| formula | symmetry | experiment | functional | result |
|---|---|---|---|---|
| Li<sub>2</sub>ZnGe | F-43m | a = 6.14 Å | AM05 | a-axis length 6.079 Å |
| sulvanite copper niobium sulfide | - | a = 5.501 Å (powder XRD) | optB88-vdW | a-axis length 5.500 Å |
| hashemite (barium chromate) | - | a = 9.103, b = 5.526, c = 7.337 Å (diffraction, on the paper's own axes) | vdW-DF3-opt2 | a-axis length 9.075 Å; b-axis lattice constant 5.499 Å; lattice constant c 7.300 Å |
| alpha-iron | - | a = 2.932 Å (bcc, high-temperature, above 1394 C) | AM05 | a-axis length 2.786 Å |
| Bi2Ge3O9 | P63/m | a = 7.006, c = 9.786 Å (diffraction) | HSEsol | a-axis length 6.943 Å; lattice constant c 9.860 Å |
| Ba3ZnSb2O9 | P63/mmc | a = 5.854, c = 14.45 Å (diffraction) | r2SCAN+D3 | a-axis length 5.841 Å; lattice constant c 14.441 Å |
| lanthanum tritelluride | Cmcm | a = 4.392, b = 26.245, c = 4.417 Å (powder XRD, on the paper's own axes) | PBE0 | a-axis length 4.429 Å; b-axis lattice constant 27.316 Å; lattice constant c 4.394 Å |
| double perovskite Ca<sub>2</sub>AlNbO<sub>6</sub> | - | a = 5.378, b = 5.415 Å (X-ray powder diffraction, on the paper's own axes) | BLYP | a-axis length 5.437 Å; b-axis lattice constant 5.521 Å; lattice constant c 9.438 Å; crystallographic angle β 125.05 degrees |